PtPb<sub>2</sub> (Fm-3m)
functional: hybrid DFT (HSE06)
DOS within ~0.2 eV of E<sub>F</sub>: 0.403 states/eV per atom
average Fermi velocity: 10.70 10⁵ m/s
Voigt–Reuss–Hill shear modulus: 18.10 GPa
Young's modulus (Voigt–Reuss–Hill average): 50.48 GPa
elastic constant C<sub>11</sub>: 120.1 GPa
elastic constant C<sub>12</sub>: 59.30 GPa

CaAgSb (P63mc)
functional: DFT (PBEsol)
volume: 24.0 Å³ per atom
expt.: CaAgSb (Pnma): volume 24.75 Å³/atom (diffraction)

Sr<sub>2</sub>Mg<sub>2</sub>SiGe (P4mm), -0.75% uniaxial strain along [110]
functional: hybrid DFT (HSE06)
energy relative to the unstrained structure: 0.375 meV/atom
applied uniaxial stress (σ > 0 for tension): -0.624 GPa

La<sub>3</sub>AuIn<sub>2</sub> (P4/mmm)
functional: DFT (PBEsol)
formation energy per atom: -0.59 eV atom⁻¹

Ag<sub>2</sub>CdZrS<sub>4</sub> (I-42m), -1% biaxial strain in the (100) plane
functional: hybrid DFT (HSE06)
volume: 24.8 Å³ per atom

low cristobalite (SiO<sub>2</sub>), +1% biaxial strain in the (100) plane
functional: BKS (force field)
volume: 13.4 Å³ per atom
expt.: unstrained SiO2 (P41212): volume 14.27 Å³/atom (diffraction)

Cu<sub>2</sub>GeS<sub>3</sub> (Imm2)
functional: WC
volume: 18.3 Å³ per atom

SrZn2O3 (Immm)
functional: DFT (LDA)
formation energy per atom: -2.18 eV atom⁻¹

Ti4AlSn (C2/m)
functional: hybrid DFT (HSE06)
DOS within ~0.2 eV of E<sub>F</sub>: 0.402 states/eV per atom

Hf<sub>2</sub>N<sub>2</sub>Se (P6<sub>3</sub>/mmc), +0.75% biaxial strain in the (0001) plane
functional: DFT (PBEsol)
volume: 14.8 Å³ per atom

CdHg<sub>3</sub>STe<sub>3</sub> (R3m)
functional: r²SCAN+rVV10
volume: 32.2 Å³ per atom

VWO5 (Amm2)
functional: hybrid DFT (HSE06)
computed energy gap: 0.00 eV

AlN (Fm-3m), -0.5% biaxial strain in the (111) plane
functional: HSE06+BSE
refractive index at 589 nm including excitonic effects: 2.371
expt.: unstrained AlN (phase not stated): refractive index 2.2 (single crystal, approximate, nearly constant over 400-600 nm)

Fr<sub>6</sub>Te<sub>2</sub>SeS (P3)
functional: hybrid DFT (HSE06)
remark: without LO-TO splitting
highest-frequency Γ mode without LO–TO splitting: 379 1/cm

AgAl3As2Se2 (P-4m2)
functional: r²SCAN+D3(BJ)-ATM
CBM effective mass: 0.17 mₑ

Ba3SrPb2S8 (C2)
functional: r²SCAN+SOC
formation energy per atom: -1.50 eV atom⁻¹

IrCuZnAl (I-4m2)
functional: DFT (r2SCAN)
softest optical mode frequency at q = 0 (negative if unstable): 102.0 1/cm

YNiAl5 (P4/mmm)
functional: DFT (r2SCAN)
formation energy per atom: -0.49 eV atom⁻¹

Nb<sub>6</sub>IrRh (Pm-3)
functional: hybrid DFT (HSE06)
computed energy gap: 0.00 eV

Pd<sub>2</sub>AuZn<sub>3</sub> (P4/mmm), +1.5% biaxial strain in the (001) plane, other dimensions held
functional: DFT (r2SCAN)
remark: without LO-TO splitting
highest-frequency Γ mode without LO–TO splitting: 183 1/cm

BaC<sub>2</sub> (C2/c), on the lattice of SrC2
functional: hybrid DFT (HSE06)
computed energy gap: 2.36 eV

NbIrCuAl (F-43m)
functional: DFT (r2SCAN)
formation energy per atom: -0.57 eV atom⁻¹

BaIn2O4 (I41/amd)
functional: r²SCAN+D3(BJ)-ATM
CBM effective mass: 0.31 mₑ

NiPd<sub>3</sub>Zn<sub>4</sub>As<sub>4</sub> (P-43m)
functional: DFT (LDA)
remark: doubtful
excess enthalpy over a mechanical mixture of F-43m NiZnAs and F-43m PdZnAs: -4.330 meV/atom